Calculated properties

AuCu3DyPd [R3m]
functional: HSE06 hybrid DFT
spin polarisation near the Fermi level: 11.68 %
largest single-site spin moment (m_max): 5.112 Bohr magnetons

Ba2CoLiN [P4/mmm], on the lattice of Ba2CoAgN
functional: HSE06 hybrid DFT
spin polarisation near the Fermi level: -15.76 %
largest single-site spin moment (m_max): 0.481 Bohr magnetons

ordered VPtSe2.5Te1.5 [P3m1]
functional: r²SCAN+rVV10
spin polarisation near the Fermi level: 65.29 %
largest single-site spin moment (m_max): 1.680 Bohr magnetons

Fe6NiPt [P4/mmm], P4/mmm order with 67% unlike pairs
functional: DFT (PBEsol)
spin polarisation near the Fermi level: -52.35 %
largest single-site spin moment (m_max): 2.757 Bohr magnetons

pyrochlore Lu2O7V2 [Fd-3m], at 8 GPa
functional: DFT (PBEsol)
spin polarisation near the Fermi level: 97.32 %
largest single-site spin moment (m_max): 0.991 Bohr magnetons
lab value: Lu2O7V2 (Fd-3m) at ambient pressure: ordered moment 0.97 μB (powder, for V, 5 K, SQUID saturation moment per V)

CuGaO2 [Pm]
functional: r²SCAN-L
spin polarisation near the Fermi level: -15.40 %
largest single-site spin moment (m_max): 0.126 Bohr magnetons

Cs2I6NaV [P-3m1]
functional: DFT (PBEsol)
spin polarisation near the Fermi level: 100 %
largest single-site spin moment (m_max): 1.930 Bohr magnetons
shear modulus (VRH average): 4.29 GPa
modulus of elasticity (Hill average): 11.17 GPa
C11: 26.26 GPa
C12: 9.35 GPa

Se5TeV3 [Cm], on the lattice of Ta3TeSe5
functional: r²SCAN+D3(BJ)
spin polarisation near the Fermi level: 68.92 %
largest single-site spin moment (m_max): 1.664 Bohr magnetons